DFT results

With PBEsol+DMFT, we obtain for Ni6PtPd (Cm) a max. long-lived d moment (PM state) of 0.402 μB, a largest instantaneous d-shell magnetic moment of 1.052 μB and a m*/m<sub>band</sub> of 2.217.

With DFT-HSE06, we obtain for intermetallic Fe<sub>2</sub>CoNi<sub>2</sub>Ir<sub>7</sub> (Cmm2) (remark: doubtful) a cell volume per atom of 13.4 Å³/atom.

With vdW-DF-C09, we obtain for Fe<sub>3</sub>IrN (iron iridium nitride) (Pm-3m) (remark: doubtful: it includes the strain energy of another functional's geometry) a heat of formation of -0.18 eV per atom.

Calculations on Mg<sub>2</sub>CuGaSe<sub>4</sub> (magnesium copper gallium selenide) (Aem2) with DFT (LDA) (remark: doubtful: it includes the strain energy of another functional's geometry) yield an energy relative to the ordered I-42m structure of 9.178 meV/atom.

With DFT-r2SCAN, we obtain for Cs<sub>3</sub>Rb<sub>2</sub>AuSbAs (R3m) a m<sub>e</sub>* of 0.23 mₑ.

Calculations on ZrSeHBr (R3m) with GW (G₀W₀@HSE06) yield a calculated lowest direct band-gap energy E<sub>dir</sub> of 3.172 eV.

Calculations on TaW<sub>3</sub>Se<sub>8</sub> (tantalum tungsten selenide) (Pmm2) with r2SCAN+D3(BJ) yield a density of electronic states g(E) within roughly 0.4 eV on either side of the Fermi level of 0.257 states/eV per atom.

With DFT-HSE06, we obtain for SrZn2YTe4 (P2/m) a calculated VBM–CBM gap of 0.00 eV.

With DFT-PBEsol, we obtain for intermetallic TiRh<sub>4</sub>In<sub>3</sub> (I4/mmm) a density of electronic states g(E) within roughly 0.2 eV on either side of the Fermi level of 0.440 states/eV per atom.

With r2SCAN+D3(BJ), we obtain for C8H10N2O6 (P1) (-2.4% uniaxial strain along [100]) a cell volume per atom of 8.9 Å³/atom. In the lab, unstrained C8H10N2O6 (P1) shows a volume of 9.63 Å³/atom (293 K, diffraction).

With rVV10, we obtain for C<sub>14</sub>H<sub>8</sub>AuP<sub>6</sub>O<sub>2</sub> (P-1) (at 3 GPa) a cell volume per atom of 11.4 Å³/atom.

Calculations on barium platinate (Cmcm) with DFT-HSE06 yield a calculated VBM–CBM gap of 2.50 eV.